First-principles data

CaLaGe<sub>3</sub>(111) surface (space group Fmmm) by r2SCAN meta-GGA => γ<sub>surf</sub> 0.58 J/m^2
Sc<sub>2</sub>ZrW<sub>2</sub>ReOs<sub>2</sub> (space group R-3m) by r2SCAN meta-GGA => E<sub>f</sub> -0.29 eV per atom
LiZn<sub>2</sub>Ta<sub>2</sub>F<sub>15</sub> (space group R-3c) by HSE06 hybrid DFT => computed bandgap 6.23 eV
Y<sub>2</sub>IrO<sub>6</sub> (space group P2<sub>1</sub>/c) by r2SCAN meta-GGA => ρ 6.60 g/cc, energy above the convex hull of competing phases 38 meV atom⁻¹, cohesive energy 6.07 eV per atom
W<sub>2</sub>Tc<sub>2</sub>O<sub>13</sub>(001) surface (space group C2) by HSE06, as a correction to r2SCAN+U+rVV10 => HSE06-calculated ionization energy (IE) 9.25 eV, EA (HSE06, most stable surface) 5.61 eV
MgCdZn<sub>2</sub>Be<sub>4</sub>Te<sub>8</sub> (space group P-4) by HSE06 hybrid DFT => computed bandgap 2.86 eV
V<sub>14</sub>N<sub>15</sub> (space group P-6m2) by r2SCAN meta-GGA => average surface energy of the equilibrium crystal shape 1.14 J/m^2, area fraction of the dominant facet family in the Wulff shape 73 %, elongation of the equilibrium crystal shape 1
NiIrSn<sub>3</sub> (space group Pnma) by r2SCAN meta-GGA => computed bandgap 0.00 eV
BiHf7Si7BO32 (space group Pmm2) by r2SCAN+rVV10 => cell volume per atom 10.6 Å³ per atom
L12 Pt<sub>3</sub>Sn (space group Pm-3m) by r2SCAN meta-GGA => cell volume per atom 16.3 Å³ per atom; vs observed: volume = 16.00 Å³/atom (diffraction)
TiTa<sub>2</sub>N<sub>4</sub> (space group R-3m) by r2SCAN meta-GGA => cell volume per atom 10.1 Å³ per atom
Ba<sub>2</sub>(PO<sub>4</sub>)I(010) surface (space group Pbcm) by r2SCAN+rVV10 => E<sub>vac</sub> − E<sub>VBM</sub> (semilocal DFT) 6.21 eV, CBM depth below vacuum (semi-local functional) 1.53 eV
Li<sub>3</sub>ScCl<sub>6</sub> (space group P6<sub>3</sub>/mcm) by HSE06 hybrid DFT => computed lowest direct bandgap 4.77 eV
Ti<sub>3</sub>Tc<sub>3</sub>Co (space group Cmcm) by r2SCAN meta-GGA => cell volume per atom 14.3 Å³ per atom
CsHf<sub>2</sub>Te<sub>3</sub>Se (space group P2<sub>1</sub>/m) by r2SCAN+rVV10 => shear modulus 14 GPa, modulus of elasticity 36 GPa
Hf<sub>2</sub>TiO<sub>6</sub> (space group P-1) by HSE06 hybrid DFT => computed bandgap 4.86 eV
w-boron nitride(11-20) surface by r2SCAN meta-GGA => γ<sub>surf</sub> 2.39 J/m^2
MgZn<sub>3</sub>TeS<sub>3</sub> (space group Cmc2<sub>1</sub>) by r2SCAN+rVV10 => bulk modulus 66 GPa
Ac2O3 (space group P-3m1) by HSE06 hybrid DFT => computed bandgap 4.94 eV
Y<sub>2</sub>AlC(10-10) surface (space group P6<sub>3</sub>/mmc) by r2SCAN meta-GGA => γ<sub>surf</sub> 0.66 J/m^2
CaMg<sub>2</sub>Be<sub>2</sub>Mo<sub>2</sub>N<sub>6</sub> (space group P-3m1) by r2SCAN meta-GGA => cell volume per atom 9.3 Å³ per atom
RbYSn<sub>2</sub>O<sub>6</sub> (space group P2<sub>1</sub>/c) by r2SCAN+rVV10 => E<sub>f</sub> -2.39 eV per atom
Ba<sub>7</sub>LaCu<sub>4</sub>(CO<sub>4</sub>)(AsO<sub>4</sub>)<sub>7</sub> (space group Pm) by r2SCAN+U => shear modulus 19 GPa, modulus of elasticity 51 GPa
PdGa<sub>5</sub>Al<sub>3</sub>O<sub>14</sub>(21-31) surface (space group R3) by r2SCAN meta-GGA (remark: may be polar) => γ<sub>surf</sub> 1.48 J/m^2